Computed values

formula & symmetry & system & theory & atomic volume [Å3/atom] & measured \\
\hline
Ag6AlY2 & C2/m & - & r2SCAN & 20.2 & - \\
CaIrO3 & P6322 & biaxially strained by +1% in the (0001) plane & OFR2 & 13.6 & unstrained CaIrO3 (Cmcm): volume = 11.34 Å³/atom (298 K, diffraction) \\